Simulation summary

Ba<sub>2</sub>ScUO<sub>6</sub> (Fm-3m, #225)
functional: r2SCAN
density: 7.05 g/cm³
energy above competing phases: -77 meV/atom
cohesive energy: 6.64 eV/atom

Cu<sub>2</sub>BeSiTe<sub>4</sub> (I-4, #82), temperature: 300, bands: hse06, carriers: holes, doping: 19
functional: strained cells' levels (r2SCAN, without spin-orbit coupling)
holes' deformation potential: 1.8 eV

ZrCu (Cm, #8)
functional: r2SCAN
formation energy: -0.14 eV/atom

BaMn<sub>2</sub>Bi<sub>2</sub> (P-3m1, #164)
functional: r2SCAN
remark: without scattering by spins
lattice thermal conductivity along a at 300 K by the Boltzmann equation in r2SCAN: 4.88 W/(m K)
lattice thermal conductivity along b at 300 K by the Boltzmann equation in r2SCAN: 4.88 W/(m K)
lattice thermal conductivity along c at 300 K by the Boltzmann equation in r2SCAN: 4.18 W/(m K)
mean lattice thermal conductivity with one isotope of each element at 300 K by the Boltzmann equation in r2SCAN: 4.65 W/(m K)
lattice thermal conductivity in its best direction at 300 K by the Boltzmann equation in r2SCAN: 4.88 W/(m K)

CdSb-type zinc monoarsenide
functional: HSE06
lattice thermal conductivity along a at 300 K by the Boltzmann equation in HSE06: 2.86 W/(m K)
lattice thermal conductivity along b at 300 K by the Boltzmann equation in HSE06: 3.28 W/(m K)
lattice thermal conductivity along c at 300 K by the Boltzmann equation in HSE06: 3.45 W/(m K)
free path beyond which half of the heat is carried at 300 K by the Boltzmann equation in HSE06: 82.4 nm
mean lattice thermal conductivity with one isotope of each element at 300 K by the Boltzmann equation in HSE06: 3.21 W/(m K)
share of the heat-carrying phonons' scattering that is by four-phonon collisions at 300 K by the Boltzmann equation in HSE06: 9.0 %
measured: thermal conductivity 2 W/(m K) (295 K, total conductivity measured at 2-400 K)

Li<sub>2</sub>Sn<sub>2</sub>Se<sub>3</sub> (C2/m, #12)
functional: r2SCAN+rVV10
bulk modulus: 26 GPa

MgCd2ZnSe4 (I-4)
functional: derived from AMSET without the carriers' screening of phonons (r2SCAN's bands fitted to HSE06's, with spin-orbit coupling), and from the phonons' Boltzmann equation (r2SCAN+rVV10)
peak figure of merit with electrons at 600 K for the lattice scaled from 300 K: 0.090

(111) ScFe<sub>2</sub> surface (Fd-3m, #227)
functional: r2SCAN
surface energy: 2.10 J/m2

InB<sub>3</sub>O<sub>6</sub> (Pca2<sub>1</sub>, #29)
functional: r2SCAN
formation energy: -2.31 eV/atom

Hf<sub>2</sub>Ti<sub>2</sub>C<sub>3</sub> (C2/m, #12)
functional: r2SCAN
density: 8.91 g/cm³
energy above competing phases: 13 meV/atom
cohesive energy: 7.38 eV/atom
states at Fermi level: 0.34 per eV per atom

NaMg<sub>4</sub>P<sub>3</sub> (R-3m, #166)
functional: Boltzmann equation in r2SCAN+rVV10
share of the lattice thermal conductivity that is tunnelling between modes at 300 K by the Boltzmann equation in r2SCAN: 11.40 %
ratio of the best direction's lattice thermal conductivity to the worst's at 300 K by the Boltzmann equation in r2SCAN: 2.09
lattice thermal conductivity in its worst direction at 300 K by the Boltzmann equation in r2SCAN: 1.63 W/(m K)
mean width of the phonons, as a share of their frequency, at 300 K by the Boltzmann equation in r2SCAN: 5.20 %
mean lattice thermal conductivity at 300 K by the Boltzmann equation in r2SCAN: 2.82 W/(m K)

AlTa2Se6 (C2/m)
functional: r2SCAN+rVV10
formation energy: -0.86 eV/atom

Sc2CuGa3 (Pmm2)
functional: r2SCAN
formation energy: -0.60 eV/atom

(001) Sc<sub>3</sub>ReO surface (C2/m, #12)
functional: r2SCAN
surface energy: 1.31 J/m2

CrFeSi2 (P21)
functional: r2SCAN
remark: the magnetic order is undecided
magnetic moment: 0.00 μB/atom

BiSbTe<sub>3</sub> (R3m, #160)
functional: HSE06 with spin-orbit coupling
separation of the Weyl points nearest the Fermi level by HSE06: 0.00 Å⁻¹
log10 of the conduction electrons per cm³ at 300 K by HSE06: 17.9